V2O4F (Cm) / r2SCAN+U+rVV10 / D_calc 3.56 g/cm³
Sc3B4O (Imm2) / DFT (r2SCAN) / compression modulus 158 GPa
SrB2O4 (#41) / DFT (r2SCAN) / formation energy per atom -2.9 eV per atom
Y2RhAg (#225), wavelength: 633, thickness: 10 / PBEsol, from the optical spectrum / Drude plasma frequency 5.41 eV
Li2PtSi3 (#194) / DFT (r2SCAN) / D_calc 5.65 g/cm³ / energy relative to competing phases -46 meV/atom / cohesive energy 4.33 eV per atom / density of states at the Fermi energy 0.03 per eV per atom
SrPtH4 (#140) / DD-RSH-CAM with spin-orbit coupling / calculated VBM–CBM gap 4.1 eV
Al3AsS3 (Cm), temperature: 300 / Boltzmann equation in PET-MAD, on a structure that the potential relaxed and DFT didn't / mean lattice thermal conductivity κL at room temperature (BTE, machine learning potential) 18.49 W m⁻¹ K⁻¹ / largest principal value of the lattice thermal conductivity tensor at room temperature (machine learning interatomic potential, phonon BTE) 25.31 W m⁻¹ K⁻¹ / MLIP-BTE phonon thermal conductivity at room temperature, minimised over all directions 11.51 W m⁻¹ K⁻¹ / lattice thermal conductivity anisotropy ratio κ_max/κ_min at room temperature (BTE, machine-learned potential) 2.20 / directionally averaged lattice thermal conductivity κL of the isotopically pure crystal at room temperature from the phonon BTE with an ML potential 18.66 W m⁻¹ K⁻¹ / mean relative phonon linewidth at room temperature (BTE, machine-learning potential) 0.64 %
Be3N2 (#206), temperature: 300 / Boltzmann equation in PET-MAD, on a structure that the potential relaxed and DFT didn't / fractional contribution of the wave-like channel to κph at room temperature from the BTE using a machine-learning potential (MLP) 10.45 % / 4ph share of the total scattering rate of heat-carrying phonons at room temperature (phonon BTE with an ML potential) 2.2 % / mean free path above which phonons carry half of the heat at room temperature (Boltzmann transport, machine-learned potential) 70.4 nm / lattice thermal conductivity κa at room temperature (Boltzmann transport, ML potential) 43.41 W m⁻¹ K⁻¹ / κL along b at room temperature (BTE, MLIP) 43.41 W m⁻¹ K⁻¹ / c-axis phonon thermal conductivity κph at room temperature (Boltzmann transport equation, MLFF) 43.41 W m⁻¹ K⁻¹
KAuS (#63) / DFT (r2SCAN) / atomic volume 28 A^3/atom [experiment: volume 26.89 Å³/atom (diffraction)]
AcThZn2SiAsO2 (P4mm) / hybrid DFT (HSE06) / calculated smallest direct band-gap energy Eg,dir 0.10 eV / D_calc 8.09 g/cm³ / energy relative to competing phases 81 meV/atom
In4Ge(PF6)4Cl2 (#5), gap: G0W0 / G₀W₀@r2SCAN / calculated G0W0 direct quasiparticle gap 7.45 eV
CaNiCo2O6 (#162) / r2SCAN+rVV10 / compression modulus 137 GPa
ThS (#194) / DFT (r2SCAN) / G 62 GPa / Young's modulus 156 GPa
Cs4GaAlBi4 (#62) / DD-r2SCANH with spin-orbit coupling / calculated VBM–CBM gap 1.5 eV
Al4Zr3O12 (#125) / DFT (r2SCAN) / D_calc 4.29 g/cm³ / energy relative to competing phases 93 meV/atom / cohesive energy 6.87 eV per atom
TaPt2 (#63), spin-orbit: if heavy / the bands' velocities (r2SCAN, with PBEsol's spin-orbit correction) / ħω_p (r²SCAN) 4.08 eV
YCuO3 (#62) / r2SCAN+U / atomic volume 11 A^3/atom
HgInAlSe4 (#82) / phonons at Γ and the response to a field (r2SCAN+rVV10) / static dielectric constant εs (AMSET input) 12.0 / ħω_po 17 meV
BaReOs3Si4 (Cm) / DFT (r2SCAN) / D_calc 10.62 g/cm³ / cohesive energy 6.24 eV per atom / density of states at the Fermi energy 0.435 per eV per atom
Nb3WTe6Se2 (#44) / vdW-DF3-opt2 / magnetization M 0.0 μB/atom
ZnBeS2 (#160) / DFT (r2SCAN) / G 47 GPa / Young's modulus 119 GPa
Ca3Sc2Si3O12 (Ia-3d) / DFT (r2SCAN) / compression modulus 144 GPa
Ag2SiO3 (#14) / Boltzmann equation in r2SCAN / relative coherence contribution to the lattice thermal conductivity at room temperature (r2SCAN) 31 % / ratio of largest to smallest principal lattice thermal conductivity at room temperature from the phonon Boltzmann equation at the r²SCAN level 2.84 / lowest principal lattice thermal conductivity at room temperature from the phonon Boltzmann equation with r2SCAN force constants 0.68 W m⁻¹ K⁻¹ / r2SCAN average phonon linewidth-to-frequency ratio at room temperature 4.8 % / directionally averaged lattice thermal conductivity κL at room temperature from the r2SCAN phonon BTE 1.36 W m⁻¹ K⁻¹
Hf2Mo3Si (0001) surface (#194) / DFT (r2SCAN) / surface energy 2.5 J m⁻²